Task: estimate the GGA-PBEsol result for ordered Mg$_{0.25}$Zn$_{0.75}$S (#8).
Answer: calculated smallest direct gap 2.281 eV
In the lab, Mg0.25Zn0.75S (alloy, P63mc) shows a band gap of 3.95 eV (film, 300 K, optical transmission).

Q: What does PBE0@PBE give for Li$_2$NaRbO$_2$ (#31)?
A: The calculated smallest direct gap is 3.829 eV.

Task: estimate the PW91 result for TlLuSSe (#160).
Answer: calculated smallest direct gap 2.049 eV

Task: estimate the GW (G₀W₀@PBE) result for Ga2AlSb3 (P3m1).
Answer: calculated smallest direct gap 0.825 eV

Task: estimate the r2SCAN meta-GGA result for ordered Mg$_{0.25}$Zn$_{0.75}$O (#38).
Answer: calculated smallest direct gap 1.673 eV
Experimentally, Mg0.25Zn0.75O (alloy, P63mc) has a band gap of 3.83 eV (film, optical absorption).

Task: estimate the vdW-DF-C09 result for ordered Sc$_{0.6}$In$_{0.4}$N (#166) (+2% axial strain in the [0001] direction).
Answer: calculated smallest direct gap 1.109 eV

Q: What does PBE0@PBE give for CdYRbN$_2$ (#16) (under biaxial strain of -2.4% in the (100) plane)?
A: The calculated smallest direct gap is 1.979 eV.

Q: What does rev-vdW-DF2 give for Mo$_3$WSe$_2$Te$_6$ (#156)?
A: The calculated smallest direct gap is 0.730 eV.

Q: What does HSE06@PBE give for orthorhombic BaI2 (Pnma)?
A: The calculated smallest direct gap is 4.166 eV.

Q: What does PBE0@PBE give for ordered W$_{0.5}$Mo$_{0.5}$O$_2$ (#8) (3 GPa)?
A: The calculated smallest direct gap is 2.781 eV.

Task: estimate the PBE0 result for Pb$_2$Ag$_2$ZrCa (#189) (4 GPa).
Answer: calculated smallest direct gap 0.930 eV

Q: What does HSE06@PBE give for ordered In$_{0.5}$Ga$_{1.5}$O$_3$ (#8) (4.5 GPa)?
A: The calculated smallest direct gap is 3.610 eV.
Experiment gives In0.5Ga1.5O3 (alloy, monoclinic beta-Ga2O3 type (dominant), C2/m) a band gap of 4.55 eV (film).